Calculated properties

crystal & symmetry & case & experiment & theory & remark & result \\
\hline
TiWNbC3 & P3m1 & - & - & DFT-r2SCAN & - & density of electronic states g(E) within roughly 0.2 eV on either side of the Fermi level 0.360 states/eV per atom \\
MoAl2Sr3O9 & #164 & - & - & r2SCAN+D3(BJ)-ATM & doubtful & conduction-band effective mass 1.04 m0 \\
Al2In2AsBi3 & Pmm2 & - & - & DFT (LDA) & - & shear modulus (VRH average) 23.39 GPa; Hill-averaged Young's modulus 60.25 GPa; frequency of the highest optical mode at Γ in the computed cell 317.6 cm-1; VRH Poisson's ratio 0.288; longitudinal wave speed cL in a polycrystal 3.459 km/s; S-wave velocity of the polycrystalline material 1.888 km/s \\
As3P & #2 & - & - & HSE06+D3(BJ) & - & theoretical direct band gap 0.349 eV \\
scheelite-type strontium molybdate(VI) & #88 & - & thermal conductivity 4 W/(m K) (tetragonal, single crystal, along a, 300 K), thermal conductivity 4.2 W/(m K) (in the basal plane, 300 K), thermal conductivity 0.041 W/(cm K) (scheelite, single crystal, along c) & PET-MAD-S 1.6 (machine-learned potential) & - & average κL at room temperature 3.630 W/(m·K); κL (⊥ c, 300 K) 3.917 W/(m·K); c-axis component of the lattice thermal conductivity tensor at room temperature 3.055 W/(m·K); κl,avg (300 K, no isotope scattering) 3.688 W/(m·K) \\
ZnLi2SiS2Te2 & #5 & - & - & DFT-r2SCAN & - & volume 23 Å3/atom \\
Ni2HfSi2 & #139 & uniaxial strain ε = +2% along [001] & - & DFT (LDA) & - & density of electronic states g(E) within roughly 0.2 eV on either side of the Fermi level 0.558 states/eV per atom; strain energy per atom 2.725 meV atom⁻¹; axial stress under uniaxial loading (tensile positive) 3.549 GPa \\
In3Al3P2As4 & P3m1 & - & - & MACE-MPA-0 (machine-learned potential) & - & lowest zone-centre optic mode frequency (negative when imaginary) 31.67 cm-1 \\
PdV2 & #129 & at p = 4 GPa & - & DFT-PBEsol & without LO-TO splitting & highest Γ-point phonon frequency 340 cm-1 \\
In4Al3As2Bi5 & #160 & at the lattice parameters of In4Al3As2Sb5 & - & DFT-PBEsol & - & lowest zone-centre optic mode frequency (negative when imaginary) 10.88 cm-1 \\
Nb & Im-3m & +0.75% uniaxial strain along [001] & unstrained Nb (Im-3m): plasma energy 7.91 eV (from infrared Drude fit, optical), product of resistivity and mean free path 3.72 10⁻¹⁶ Ω m² (the material constant of Mayadas et al.) & vdW-DF2 & - & density of electronic states g(E) within roughly 0.2 eV on either side of the Fermi level 1.722 states/eV per atom; mean Fermi speed 5.017 10⁵ m/s; direction-averaged Drude plasma frequency 8.587 eV; free-carrier plasma energy in the ab plane 8.615 eV; c-axis Drude plasma frequency 8.530 eV; direction-averaged ρλ 4.117 10⁻¹⁶ Ω m² \\
SnSi2 & #119 & at p = 4 GPa & - & DFT (LDA) & - & volume 23 Å3/atom \\
CH5NO2 & #7 & at p = 3 GPa & - & HSE06+D3(BJ) & - & theoretical bandgap 6.2 eV \\
BaNaSF & #129 & +3.6% uniaxial deformation along [001], cell otherwise fixed & - & RS-DDH & - & theoretical bandgap 5.1 eV \\
Mg2STe & R3m & +1.5% biaxial strain in the (0001) plane & - & AM05 & - & strain energy per atom 3.018 meV atom⁻¹; average in-plane stress (σxx + σyy)/2 (tensile > 0) 1.107 GPa \\
CsNaHgS2 & I-4m2 & - & - & DFT-r2SCAN & - & ΔHf -1.0 eV/atom \\
wurtzite MgSe & P63mc & +1.2% biaxial strain in the (10-10) plane & - & PET-MAD-S 1.6 (machine-learned potential) & - & strain energy per atom 1.732 meV atom⁻¹; average in-plane stress (σxx + σyy)/2 (tensile > 0) 0.859 GPa \\
lithium hexachlorohafnate & #148 & - & - & r2SCAN+D3(BJ) & - & ΔHf -2.2 eV/atom \\
Zr3LuN4 & #65 & - & - & MACE-MPA-0 (machine-learned potential) & without LO-TO splitting & highest Γ-point phonon frequency 520 cm-1 \\
Ga5FeHf & #123 & - & - & DFT-PBEsol & - & bulk modulus 123 GPa \\
Au2VNb & #123 & - & - & HSE03 & - & volume 16 Å3/atom \\
Hg2PbMgS4 & #121 & - & - & DFT-r2SCAN & - & ΔHf -0.6 eV/atom \\
In2Al3N4Sb & R3m & - & - & SevenNet-l3i5 (machine-learned potential) & doubtful: it relaxed to a cell whose proportions differ from the given one's by over 8%; without LO-TO splitting & highest Γ-point phonon frequency 679 cm-1 \\
ordered In0.25Al0.75Sb & #25 & uniaxial strain ε = +1.6% along [100] & - & DFT-r2SCAN & - & lowest zone-centre optic mode frequency (negative when imaginary) 49.48 cm-1; average high-frequency dielectric constant 11.20; n∞ (orientational average) 3.347 \\